First-principles data

r²SCAN predicts that orthorhombic ordered Cd0.25Hg0.75S [Amm2] has a mean atomic volume of 26.0 Å³ per atom.

r²SCAN predicts that rhombohedral indium tungsten oxide In6WO12 [R-3] (+2.4% uniaxial strain along [0001]) has a mean atomic volume of 12.5 Å³ per atom. Experiment gives unstrained In6WO12 (R-3) a volume of 12.19 Å³/atom (diffraction).

HSE gives orthorhombic barium magnesium arsenide Ba2MgAs2 [Ibam] a mean atomic volume of 31.9 Å³ per atom.

MACE-MPA-0 (machine-learned potential) predicts that rhombohedral Ga3Al2N4P [R3m] (at 3 GPa) has a mean atomic volume of 12.4 Å³ per atom.

GGA-PBEsol gives orthorhombic intermetallic Zr7In [Cmmm] (at 3 GPa) a mean atomic volume of 21.4 Å³ per atom.

HSE predicts that Pt3Ni5 [I-4m2] (remark: doubtful: the cell isn't fully relaxed) has a mean atomic volume of 13.1 Å³ per atom.

BEEF-vdW predicts that MoSn4C5 [P3m1] has a mean atomic volume of 15.9 Å³ per atom.

GGA-PBEsol predicts that rhombohedral CaSrPBr [R3m] has a mean atomic volume of 28.6 Å³ per atom.

SevenNet-0 (machine-learned potential) gives MgGeIn2Sb2O8 [Cm] (remark: doubtful: it relaxed to a cell whose proportions differ from the given one's by over 8%) a mean atomic volume of 16.4 Å³ per atom.

MACE-MPA-0 (machine-learned potential) predicts that trigonal platinum nickel germanide Pt5Ni2Ge4 [P3m1] has a mean atomic volume of 15.7 Å³ per atom.

OFR2 gives Ti3Fe2Ag [P4/mmm] a mean atomic volume of 13.9 Å³ per atom.

PET-MAD-S 1.6+D3(BJ) (machine-learned potential) gives Tl2O [R-3m] a mean atomic volume of 23.0 Å³ per atom. Experimentally, Tl2O (R-3m) has a volume of 22.51 Å³/atom (diffraction).

MACE-MPA-0+D3(BJ) (machine-learned potential) predicts that monoclinic Bi2Sb4SeTe8 [Cm] (+2.4% biaxial strain in the (001) plane) has a mean atomic volume of 32.2 Å³ per atom.

GGA-PBEsol predicts that rhombohedral scandium tungsten oxide Sc6WO12 [R-3] (-2.4% biaxial strain in the (0001) plane) has a mean atomic volume of 10.9 Å³ per atom. Experiment gives unstrained Sc6WO12 (R-3) a volume of 11.66 Å³/atom (diffraction).

GGA-PBEsol predicts that tetragonal intermetallic Rh4Pd5 [I4/mmm] has a mean atomic volume of 14.1 Å³ per atom.

r²SCAN gives monoclinic lanthanum palladium platinum silicide La4PdPt3Si4 [C2] (-1% biaxial strain in the (001) plane) a mean atomic volume of 22.1 Å³ per atom.

r²SCAN+D3(BJ)-ATM predicts that NbWPtCu [Pmm2] (at 8 GPa) has a mean atomic volume of 14.5 Å³ per atom.

r²SCAN predicts that SrCa2NP [P4/mmm] has a mean atomic volume of 22.6 Å³ per atom.

r²SCAN gives Hf2MnCo3 [R-3m] (-1% biaxial strain in the (0001) plane) (remark: doubtful) a mean atomic volume of 13.9 Å³ per atom.

SOGGA gives orthorhombic intermetallic V3NbW2Ag2 [Pmm2] (at 3 GPa) a mean atomic volume of 14.9 Å³ per atom.

HSE06+D3(BJ) gives trigonal TiNb3S4Se4 [P3m1] a mean atomic volume of 19.5 Å³ per atom.

r²SCAN gives triclinic ordered Zn0.2Cd0.8S0.8Se0.2 [P1] (-1% uniaxial strain along [010]) a mean atomic volume of 24.7 Å³ per atom.

PET-OMat-S+D3(BJ) (machine-learned potential) predicts that triclinic C6H4F8N2O6 [P-1] (-0.8% biaxial strain in the (100) plane) has a mean atomic volume of 11.2 Å³ per atom. In the lab, unstrained C6H4F8N2O6 (P-1) shows a volume of 11.69 Å³/atom (293 K, diffraction).

r²SCAN predicts that Sn4S3Te [C2/m] has a mean atomic volume of 26.4 Å³ per atom.